Simulation summary

According to r2SCAN0, Cd2MnZnTe4 (Cm, #8) has a calculated bandgap energy of 2.67 eV. According to LDA, Ba2Ir2N3F3 (Fmm2) has a calculated bandgap energy of 0.00 eV. According to PBE, GaAl3N4 (P-43m, #215) (at 16 GPa) has a calculated bandgap energy of 3.48 eV. Experiment gives Al0.75Ga0.25N (alloy, wurtzite, P63mc) a band gap of 5.25 eV (film, 300 K, deep-UV photoluminescence). At the r2SCANh level, ScInN2 (P-6m2, #187) (+3.6% uniaxial strain along [0001], other dimensions held) shows a calculated bandgap energy of 1.31 eV. At the LDA (VWN) level, Pb4SSe2Te (Pm) shows a calculated bandgap energy of 0.22 eV. According to optB88-vdW, Mo3WS8 (Imm2, #44) (-1% biaxial strain in the (010) plane) has a calculated bandgap energy of 0.97 eV. At the HSE06@PBE level, MgGa2S2Se2 (C2) (+2.25% biaxial strain in the (001) plane, other dimensions held) shows a calculated bandgap energy of 3.12 eV. According to GW (G0W0@PBE), cubic perovskite PbSnO3 has a calculated bandgap energy of 2.14 eV. Measurements on PbSnO3 (Fd-3m) find a band gap of 2.8 eV (powder, UV-vis diffuse reflectance). At the GFN1-xTB (tight binding) level, HfSi3C4 (P3m1, #156) (on the lattice of TiSi3C4) shows a calculated bandgap energy of 1.36 eV. At the HSE06 level, a nanosheet of MgSn3O4 shows a calculated bandgap energy of 3.55 eV. At the vdW-DF level, 2H graphite (C) (+2% biaxial strain in the (0001) plane) shows a calculated bandgap energy of 0.00 eV. As measured, unstrained C (graphite, P63/mmc) has a band gap of 0.0 eV (0 K). According to PBEsol, PbCl2-type CaF2 (at 2.5 GPa) has a calculated bandgap energy of 7.87 eV. When CaF2 (Fm-3m) at ambient pressure is measured, the band gap is 11.8 eV. At the LDA level, WRu3N4 (P-3m1, #164) shows a calculated bandgap energy of 0.00 eV. According to LAK, Pt4GeSi (Pmn2_1, #31) has a calculated bandgap energy of 0.00 eV. At the rev-vdW-DF2 level, CdGeS2 (I4/mcm, #140) (+3.6% biaxial strain in the (001) plane, other dimensions held) shows a calculated bandgap energy of 0.00 eV. According to HSE06@PBE, Ga3B3N5As (Cm, #8) (+2.4% uniaxial strain along [100], other dimensions held) has a calculated bandgap energy of 1.21 eV. According to HSE06@PBE, InGaAlAs3 (Cm) (+1% uniaxial strain along [001]) has a calculated bandgap energy of 1.24 eV. At the PBEsol level, HgZn2SeTe2 (P3m1, #156) (-3.6% biaxial strain in the (0001) plane, other dimensions held) shows a calculated bandgap energy of 0.00 eV. According to HSE06@PBE, Mg3Zn5S8 (Pm) (+1% biaxial strain in the (100) plane) has a calculated bandgap energy of 3.44 eV. At the HSE06 level, YScAl2O6 (I-42m, #121) shows a calculated bandgap energy of 4.70 eV. At the PBE0@PBE level, Li8HfO6 (R-3, #148) (at 9 GPa) shows a calculated bandgap energy of 8.23 eV. At the MS2 level, Re2SSe3 (P3m1, #156) shows a calculated bandgap energy of 0.00 eV. According to PBE+D3(BJ), ZrTiSe2Te2 (P2/m, #10) (-1.6% biaxial strain in the (001) plane) has a calculated bandgap energy of 0.00 eV. At the PBE0@PBE level, In3P2As (P3m1, #156) (P3m1 order with 17% unlike pairs) shows a calculated bandgap energy of 1.67 eV.